DFT results

r²SCAN + SOC run on Ag2BaSiTe2S2 [C2] finished: magnitude of the valence-band spin splitting = 0.00 meV, valence-band linear Rashba/Dresselhaus spin-splitting coefficient = 0.18 eV Å, conduction-band spin splitting = 0.00 meV, conduction-band spin-splitting coefficient α = 0.13 eV Å
r²SCAN+rVV10 run on GaNiSrBa [R3m] finished: mean Bader basin volume V_Bader of Ba = 41.5 Å³, mean Bader basin volume V_Bader of Sr = 40.3 Å³, mean Bader basin volume V_Bader of Ni = 24.9 Å³, mean Bader basin volume V_Bader of Ga = 27.0 Å³
r²SCAN run on Ta2O5 [Pbam] finished: mean Bader basin volume V_Bader of Ta = 10.8 Å³, mean Bader basin volume V_Bader of O = 17.7 Å³
r²SCAN+U run on beta′-NiLiPO4 finished: incompressibility = 134 GPa; vs experiment: NiLiPO4 (Pnma): bulk modulus 94 GPa (powder, synchrotron XRD in a diamond anvil cell to 39.7 GPa)
r²SCAN run on ZnRhLa [P-62m] finished: NN Rh–Zn separation = 2.63 angstrom, NN La–Rh separation = 2.98 angstrom
r²SCAN+U+rVV10 run on FeBiCsCl6 [C2] finished: net magnetic moment μ = 0.44 μB per atom
r²SCAN+rVV10 run on ZrSrSb2 [R3m], 121Sb Mössbauer spectrum finished: site-averaged isomer shift δ_IS (rel. to InSb) = 1.08 mm/s
r²SCAN + SOC run on Pt6Ni5Zr [Cmmm] finished: magnetocrystalline anisotropy constant = 2.92 MJ/m³, magneto-crystalline anisotropy energy E_MCA = 0.61 meV per magnetic atom, μ₀H_a = 20 T, magnetic hardness parameter = 5.28, upper bound on (BH)_max = 26 kJ/m³, spin magnetization = 0.36 T